DFT results

Q: What does r²SCAN+rVV10 give for the (011) face of MoS<sub>3</sub> [#40]?
A: The surface formation energy is 0.13 J m-2.

Task: estimate the r2SCAN result for the (001) surface of K3CaHP2O8 [C2/m] (another cut) (remark: may be polar).
Answer: surface formation energy 1.57 J m-2

Task: estimate the r2SCAN result for AgZnAuSiTe4 [I-4].
Answer: incompressibility 51 GPa

Task: estimate the HSE06 result for kesterite ZnCu<sub>2</sub>SiS<sub>4</sub>.
Answer: heat of formation -0.70 eV/atom

Q: What does r2SCAN give for Sc3As5O12 [I-43m]?
A: The incompressibility is 86 GPa.

Task: estimate the a learned potential, on a structure that the potential relaxed and DFT didn't result for PbRu<sub>5</sub>Si<sub>4</sub> [#139].
Answer: MLIP-relaxed volume (no DFT relaxation) 14.06 Å³ per atom, MLFF formation energy E<sub>form</sub> of the MLFF-optimised structure without DFT re-optimisation -0.396 eV/atom and ML-potential decomposition energy (negative if stable, structure relaxed by the potential and not by DFT) 128 meV atom⁻¹

Q: What does r²SCAN+rVV10 give for B2AsPS6 [R3]?
A: The ρ<sub>calc</sub> is 2.69 g/cc, the decomposition energy ΔE<sub>d</sub> (compound minus competing phases) is 56 meV atom⁻¹ and the E<sub>coh</sub> per atom is 4.07 eV/atom.

Q: What does r2SCAN give for Pd<sub>2</sub>B [#58]?
A: The ρ<sub>calc</sub> is 9.75 g/cc, the E<sub>coh</sub> per atom is 5.07 eV/atom and the total DOS at the Fermi energy is 0.265 per eV per atom.
Measurements on it find a density of 9.93 g/cm³ (anti-CaCl2 type, calculated from lattice constants, X-ray).

Task: estimate the r2SCAN result for the (14-50) face of Pd<sub>4</sub>Y<sub>3</sub> [#148].
Answer: surface formation energy 1.18 J m-2

Q: What does r²SCAN+rVV10 give for Ru<sub>2</sub>Ba<sub>5</sub>O<sub>9</sub>I<sub>2</sub> [#160]?
A: The incompressibility is 36 GPa.

Task: estimate the r2SCAN result for Nb<sub>3</sub>K<sub>2</sub>S<sub>6</sub> [#193].
Answer: heat of formation -1.45 eV/atom

Q: What does r2SCAN give for Sc2O2Te [P21/m]?
A: The E<sub>b</sub> (hydrogenic donor) is 43.7 meV, the donor Bohr radius is 8.3 Å and the ε<sub>static</sub> (point-charge screening) is 20.0.

Q: What does r²SCAN+rVV10 give for the (011) face of ZnGdCsSe<sub>3</sub> [#63]?
A: The surface formation energy is 0.50 J m-2.

Task: estimate the r2SCAN result for TcNiSi<sub>14</sub>N<sub>32</sub> [#2].
Answer: calculated bandgap 1.24 eV

Task: estimate the r2SCAN result for Ta<sub>2</sub>Cd<sub>4</sub>O<sub>9</sub> [#165].
Answer: modulus of rigidity (G) 35 GPa and E-modulus 97 GPa

Task: estimate the r2SCAN result for Ir<sub>4</sub>Si<sub>9</sub> [#87].
Answer: calculated bandgap 0.00 eV

Q: What does r2SCAN give for the (011) face of Mn<sub>3</sub>B [#63]?
A: The work function φ is 4.74 eV.

Task: estimate the r2SCAN result for the (10-14) face of InSc<sub>3</sub>O<sub>6</sub> [#146].
Answer: surface formation energy 1.61 J m-2

Q: What does HSE06 give for AlSiS<sub>3</sub> [#2]?
A: The calculated bandgap is 3.43 eV.

Task: estimate the vdW-DF3-opt2 result for Al(NH2)F2 [Cc].
Answer: net spin moment 0.00 Bohr magnetons per atom

Task: estimate the r2SCAN result for Co<sub>2</sub>Ag<sub>2</sub>O<sub>7</sub> [#227].
Answer: heat of formation -0.57 eV/atom

Task: estimate the r²SCAN+U result for Mo<sub>12</sub>CrFe<sub>7</sub>O<sub>48</sub> [#1] (remark: the magnetic order is undecided).
Answer: largest atomic magnetic moment 4.03 μB, magnetization 0.02 T and energy of the lowest non-ferromagnetic order relative to the ferromagnetic state -8 meV per magnetic atom

Q: What does a learned potential, on slabs that it relaxed and DFT didn't give for Cs<sub>2</sub>Ge<sub>3</sub>Te<sub>4</sub> [#147]?
A: The weighted surface energy ⟨γ⟩ from the Wulff construction (slabs optimised with an ML potential, not with DFT) is 0.21 J m-2, the surface area share of the dominant form in the equilibrium morphology (slabs relaxed by ML potential, not DFT) is 41 %, the flatness of the Wulff polyhedron based on surface slabs relaxed only with a machine-learned force field is 1, the elongation of the equilibrium crystal shape from slabs relaxed with a machine-learned potential rather than DFT is 1.02 and the Wulff particle sphericity Ψ (surface slabs relaxed by a machine-learning force field, not DFT) is 0.95.

Q: What does r²SCAN+rVV10 give for K2Na3In4I9 [I4/mmm]?
A: The incompressibility is 17 GPa.

Q: What does HSE06 give for Mg4N2S [Fd-3m]?
A: The calculated smallest direct gap is 3.33 eV.

Q: What does r²SCAN+rVV10 give for AlNaCs<sub>2</sub>As<sub>2</sub> [#72]?
A: The ρ<sub>calc</sub> is 4.23 g/cc, the decomposition energy ΔE<sub>d</sub> (compound minus competing phases) is -66 meV atom⁻¹ and the E<sub>coh</sub> per atom is 2.85 eV/atom.

Q: What does r²SCAN+rVV10 give for the (010) surface of Cs2UO4 [Cmmm]?
A: The E<sub>vac</sub> − E<sub>VBM</sub> is 3.43 eV.

Q: What does HSE06 give for Cu2HgO4 [P-1]?
A: The calculated smallest direct gap is 2.00 eV.

Task: estimate the r2SCAN result for ordered Hg<sub>0.25</sub>Zn<sub>0.75</sub>Ga<sub>0.5</sub>Al<sub>0.5</sub>AsS [#1].
Answer: net spin moment 0.00 Bohr magnetons per atom

Task: estimate the r2SCAN result for HfLuF<sub>7</sub> [#14].
Answer: heat of formation -4.21 eV/atom

Task: estimate the r²SCAN+rVV10 result for MgCd3Te4 [Amm2].
Answer: heat of formation -0.64 eV/atom

Q: What does r2SCAN give for Fe<sub>2</sub>O<sub>3</sub> [#63]?
A: The volume is 13.8 Å³ per atom.
Experiment gives Fe2O3 (R-3c) a volume of 10.06 Å³/atom (diffraction).